| compound | space group | case | theory | remark | result | experiment |
|---|---|---|---|---|---|---|
| Ge4Ni2PdPt | Pm | +1% biaxial strain in the (001) plane | PET-OMat-S (machine-learned potential) | - | strain energy 1.575 meV atom⁻¹; direction-averaged in-plane stress σip (positive for tension) 1.609 GPa | - |
| GaPbTa6 | Pm-3 | - | PET-OMat-S (machine-learned potential) | - | arithmetic mean of the Voigt and Reuss shear moduli 36.71 GPa; Young's modulus E in the Hill approximation 102.8 GPa; elastic stiffness coefficient c11 241.7 GPa; elastic stiffness coefficient c12 138.2 GPa; elastic stiffness coefficient c44 29.09 GPa; Poisson's ratio from the Hill-averaged bulk and shear moduli 0.401 | - |
| GeO8Zr3 | Pmmm | +2% uniaxial strain along [010] | r²SCAN | - | directionally averaged hole effective mass (harmonic mean) 2.145 m_0; strain energy 5.045 meV atom⁻¹; applied uniaxial stress (σ > 0 for tension) 6.903 GPa | - |
| Hf2N3Ti | C2/m | -2% uniaxial strain along [001] | PET-OMAD-S (machine-learned potential) | - | strain energy 4.693 meV atom⁻¹; applied uniaxial stress (σ > 0 for tension) -7.055 GPa | - |
| In2Ga3AlAs6 | Cm | - | MACE-MPA-0 (machine-learned potential) | - | mean atomic volume 26 A^3/atom | - |
| ordered Ge0.625Si0.375 | Pmm2 | +0.75% uniaxial strain along [100] | GGA-PBEsol | - | theoretical min. direct gap 0.471 eV | - |
| MoTe2 | - | sheet | GGA-PBE | - | ionization energy 4.8 eV | - |
| rock-salt GeTe | Fm-3m | at 4 GPa | r²SCAN | - | mean atomic volume 25 A^3/atom | GeTe (Fm-3m) at ambient pressure: volume 27.16 Å³/atom (diffraction) |
| Al2C2HfNb3 | P3m1 | - | DFT-LDA | doubtful: it includes the strain energy of another functional's geometry | formation energy from the elements -0.6 eV/atom | - |
| ordered MoS0.25Se1.75 | P3m1 | -1.5% biaxial strain in the (0001) plane | PBE+D3(BJ) | - | directionally averaged hole effective mass (harmonic mean) 1.313 m_0; strain energy 6.676 meV atom⁻¹; direction-averaged in-plane stress σip (positive for tension) -3.616 GPa | - |
| WS2 | - | sheet | DFT-LDA | - | ionization energy 5.9 eV | - |
| K2NbO6V | Fm-3m | - | GGA-PBEsol | doubtful | orientationally averaged electronic relative permittivity εr,∞ 10.06; polarization-averaged long-wavelength refractive index 3.172 | - |